Simulation summary

SiO2 [P6222], +1% biaxial strain in the (11-20) plane; non-SCC DFTB (tight binding); volume: 13.1 Å³ per atom [expt.: unstrained SiO2 (P6222): volume 13.23 Å³/atom (diffraction)]
Ge$_2$Bi$_2$STe$_4$ [No. 8]; PET-OMat-S (machine-learned potential); volume: 32.4 Å³ per atom
kesterite Cu$_2$ZnSnS$_4$, +1% biaxial strain in the (001) plane; PBE; volume: 20.7 Å³ per atom [expt.: unstrained Cu2ZnSnS4 (I-4): volume 20.02 Å³/atom (293 K, diffraction)]
Pt; LDA; volume: 14.8 Å³ per atom [expt.: volume 15.09 Å³/atom (diffraction)]
Li$_2$MnCl$_4$ [No. 69], -1.5% biaxial strain in the (001) plane; MACE-MPA-0 (machine-learned potential); volume: 19.8 Å³ per atom
SnSi3Ge4 [P-4m2], +0.8% uniaxial strain along [001]; GFN1-xTB (tight binding); volume: 24.2 Å³ per atom
KScNb$_2$O$_6$ [No. 121]; MACE-MPA-0 (machine-learned potential); volume: 12.5 Å³ per atom
HfO2 [P42/nmc]; PBE; volume: 11.3 Å³ per atom [expt.: HfO2 (P21/c): volume 11.53 Å³/atom (diffraction)]
ZrS$_2$ [No. 14]; PET-OMat-S (machine-learned potential); volume: 21.0 Å³ per atom
ordered Hf$_{0.5}$Zr$_{0.5}$N [No. 5]; SevenNet-l3i5 (machine-learned potential); volume: 12.0 Å³ per atom
CoCuAl2 [P4/mmm]; SevenNet-l3i5 (machine-learned potential) (remark: doubtful: it relaxed to a cell whose proportions differ from the given one's by over 8%); volume: 12.8 Å³ per atom
ordered Ga$_{1.5}$Al$_{0.5}$O$_3$ [No. 8], at 7.5 GPa; PBE; volume: 10.2 Å³ per atom